DFT results

DFT-r2SCAN gives Na3Cu(PO4)2 in C2/m a volume of 11.1 Å³ per atom.
DFT-r2SCAN gives tetragonal Ta₂VSn in P4₂/mmc, tetragonal a density ρ of 12.43 g/cc, an energy of cohesion of 6.01 eV/atom and a N(EF) of 1.09 per eV per atom.
r²SCANh predicts that tetragonal Ca₂Sn₂Si₃O₁₂ in I4₁/acd, tetragonal has a net magnetization of 0.00 μB per atom.
HSE06+D3 predicts that hexagonal Na₂Se in P6₃/mmc, hexagonal has a volume of 24.4 Å³ per atom. Experiment gives Na2Se (Fm-3m) a volume of 26.31 Å³/atom (diffraction).
DFT-HSE06 predicts that orthorhombic KTaS₃ in Cmc2₁, orthorhombic has an enthalpy of formation of -1.24 eV/atom.
DFT-r2SCAN predicts that Pr2MoC2 in P42/mnm (remark: 4f moments left out) has a net magnetization of 0.00 μB per atom.
DFT-r2SCAN predicts that orthorhombic ZrCu in Cmcm, orthorhombic has a density ρ of 7.39 g/cc, an E_compound − E_competing phases of 31 meV atom⁻¹, an energy of cohesion of 4.93 eV/atom and a N(EF) of 0.89 per eV per atom. Experimentally, ZrCu (amorphous) has a density of 7.3 g/cm³ (metallic glass).
DFT-HSE06 gives cubic Mg₃In₂Si₃O₁₂ in Ia3̄d, cubic a volume of 10.6 Å³ per atom.
DFT-r2SCAN predicts that Co7Ir in Fm-3m has a volume of 11.5 Å³ per atom.
DFT-HSE06 predicts that NaFeIr2O8 in P2/c has a calculated direct band gap of 1.52 eV and a density ρ of 7.05 g/cc.
DFT-HSE06 predicts that monoclinic LaCuS₂ in P2₁/c, monoclinic has a calculated direct band gap of 2.29 eV, a density ρ of 5.33 g/cc and an E_compound − E_competing phases of -40 meV atom⁻¹. Measurements on LaCuS2 (P21/c) find a density of 5.29 g/cm³ (monoclinic, single crystal, directly measured density).
r²SCAN+U gives triclinic Co₄O₃(AsO₄)₂ in P1̄, triclinic a net magnetization of 0.00 μB per atom.
r²SCANh gives rhombohedral Li₃P₇ in R3m, rhombohedral a calculated electronic band gap of 2.68 eV.
r²SCAN+rVV10 gives rhombohedral RaCd₂I₄F₂ in R3̄m, rhombohedral an enthalpy of formation of -1.77 eV/atom.
DFT-HSE06 gives LiMgF3 in R3c a net magnetization of 0.00 μB per atom.
r²SCAN+U+V (U and V by linear response) gives KCuMnS2 in I-4m2 (element: Mn) a highest r2SCAN+U+V on-site magnetic moment of 4.28 μ_B.